r2SCAN+rVV10 predicts that AlVO4 (R-3) has a volume of 11.7 Å³ per atom. r2SCAN predicts that ScIrSb (F-43m) has a D_calc of 9.49 g/cm³, an E_hull (compound itself excluded from the hull) of -81 meV atom⁻¹, a cohesive energy of 5.54 eV per atom and a density of states at the Fermi energy of 0.82 per eV per atom. r2SCAN+rVV10 predicts that the (211) surface of AcTe (Pm-3m) has a surface energy γ of 0.82 J/m2. r2SCAN+rVV10 gives monoclinic Zr4Te3 (C2/m) a volume of 26.3 Å³ per atom. r2SCAN+rVV10, against HSE06's band edges gives In_Sn in orthorhombic TlSnI3 (Pnma) a donor depth below Ec of 1.37 eV, an acceptor energy level EA measured from the top of the valence band of 0.99 eV and a depth of the defect's deepest level from the nearer band edge of 0.99 eV. VASP (PBE) predicts that AlAs (0.6 µm, 1e15 cm⁻³ doping) (remark: an upper limit) has a tunneling current density at breakdown (log10) of -20 A/cm². Our DFT code (r2SCAN) gives Be-doped CuGaSe2 (10^19 cm⁻³) grown at 880 °C with an anion share of 0.62 and a Cu share of 1 an acceptor transition level relative to the VBM of 0.0408 eV and a chemical-potential supersaturation of -0.539 eV. r2SCAN+rVV10 gives the (1 1 0) face of cubic LiNiIn2 (Fm-3m) (spin-paired calculation) a workfunction of 3.76 eV. r2SCAN+rVV10 predicts that monoclinic Fe2PdSb2Te4 (P21/c) has a magnetic moment per atom of 0.00 Bohr magnetons per atom. r2SCAN+rVV10 gives rhombohedral MgCd3Cl8 (R-3m) a formation enthalpy of -1.62 eV per atom. RPBE predicts that the (0 0 1) face of monoclinic Ba2PdAu (P21/m) has a DFT-RPBE adsorption energy E_ads of H of -0.22 eV. PBE predicts that the (0 0 1) face of CuAl2-type TiN2 has a workfunction of 4.41 eV. r2SCAN gives cubic Y2CoGa (Fm-3m) a formation enthalpy of -0.41 eV per atom. PBEsol interface line-up with HSE06 oxide band edges predicts that the high-k/metal gate stack of NbC over 2.8 nm HfO2 over 0.6 nm SiO2 with 1 N incorporated in the oxygen plane has a gate effective work function of 3.84 eV. r2SCAN+rVV10 predicts that rhombohedral AlTe2 (R-3m) has a D_calc of 4.83 g/cm³, an E_hull (compound itself excluded from the hull) of 175 meV atom⁻¹, a cohesive energy of 3.19 eV per atom and a density of states at the Fermi energy of 0.37 per eV per atom. Our DFT code (PBEsol) predicts that GaN: the GaN(10−10) surface with 1 O and 3 H added, structure d49e76 has a relative energy (starting structure = 0) of -0.01 eV. r2SCAN gives DyAcSi (Pnma) a formation enthalpy of -0.58 eV per atom. r2SCAN gives β-BaZrF6 a formation enthalpy of -4.16 eV per atom. r2SCAN predicts that hexagonal PrRh6Ge4 (P-6m2) (remark: 4f moments left out) has a magnetic moment per atom of 0.00 Bohr magnetons per atom. Our DFT code (PBEsol) gives Si: silicon with 2 N, 1 Si and 1 H added, in charge state +1, structure db4aa7 a relative energy (starting structure = 0) of -1.28 eV. r2SCAN predicts that CeTaC2 (C2/m) has a magnetic moment per atom of 0.00 Bohr magnetons per atom. r2SCAN+rVV10 predicts that RbNbO3 (P4mm) has a volume of 13.6 Å³ per atom. As measured, RbNbO3 (P-1) has a volume of 17.27 Å³/atom (diffraction). r2SCAN+rVV10 gives PbFCl-type BaHBr a formation enthalpy of -1.69 eV per atom. r2SCAN gives trigonal Ni3Pd2Sb6 (P3m1) a computed band gap Eg of 0.00 eV.